compound; symmetry; system; theory; remark; result; measured
Hf3ZrAl12; Amm2; -; SCAN; doubtful: it includes the strain energy of another functional's geometry; formation energy from the elements -0.44 eV/atom; -
TaNb3C2N2; Pmm2; -; PET-OMat-S (machine-learned potential); -; "shear modulus (VRH average) 175.3 GPa; VRH-averaged elastic modulus E 438.0 GPa; Poisson's ratio (Hill) 0.249"; -
(110) β-mercury sulfide surface; F-43m; 10.4 Å slab; PBEsol+D3(BJ); -; ionization potential (IP) 5.57 eV; HgS (phase not stated): ionisation energy 5.9 eV (photoelectric threshold)
V2WO8; P2; -; DFT-LDA; -; directionally averaged hole effective mass (harmonic mean) 1.972 m₀; -
CsPbBr2Cl; P4/mmm; -; GGA-PBEsol; -; formation energy from the elements -1.45 eV/atom; -
(10-10) ZrNiAl surface; P-62m; 11.8 Å slab; GGA-PBEsol; -; average DOS within approximately ±0.2 eV of the Fermi level 0.691 states/eV per atom; -
GeSi2C2Sn; I-4m2; -; GGA-PBEsol; -; average DOS within approximately ±0.2 eV of the Fermi level 0.186 states/eV per atom; -
Sb2Se2Te; R3m; sheet, 2 layers; PET-MAD-S 1.6+D3(BJ) (machine-learned potential); -; cleavage energy 0.38 J m-2; -
(11-20) RuIr surface; R-3m; 6.8 Å slab; revPBE; -; electron work function 4.33 eV; -
InGa2AsSb2; P3m1; Sb_As^×, supercell size: 24 atoms; GGA-PBEsol; -; average DOS within approximately ±0.4 eV of the Fermi level 0.085 states/eV per atom; -
calcite-type scandium borate; -; -; GGA-PBE; -; "computed largest gap near EF 4.134 eV; computed E_gap (HOMO-LUMO) 4.134 eV"; -
GeSb2SeTe3; R3m; two-dimensional (2D) nanosheet, 1L; rev-vdW-DF2; -; computed energy gap 0.26 eV; -
InGa2P3; I-4m2; Si_P (next to 2 Ga and 2 In), doped with 6.67% silicon; GGA-PBEsol; -; "a-axis length 3.932 Å; c lattice constant 16.96 Å; ⟨dNN⟩ (dopant site, 4-fold coordination) 2.456 Å; volume change per atom 0.450 %"; -
NiFe; R-3m; Fe_Ni^×, supercell of 32 atoms, under iron-rich conditions; GGA-PBEsol; -; E_f 0.21 eV; -
BST50; Cm; O_i^×, supercell size: 30 atoms; HSE06 hybrid DFT; -; "computed largest gap near EF 3.382 eV; computed E_gap (HOMO-LUMO) 3.382 eV"; BaSrTi2O6 (alloy, Pm-3m): band gap 3.46 eV (film, optical absorption edge)
MgCd2Zn3O6; Pmmm; -; GGA-PBEsol; -; "mass density 6.847 g/cc; average nearest-neighbor distance ⟨dNN⟩ 2.172 Å; a-axis length 3.118 Å; b-axis length 4.469 Å; c lattice constant 9.420 Å; mean Mg–neighbor distance (6 nearest neighbors) 2.218 Å"; -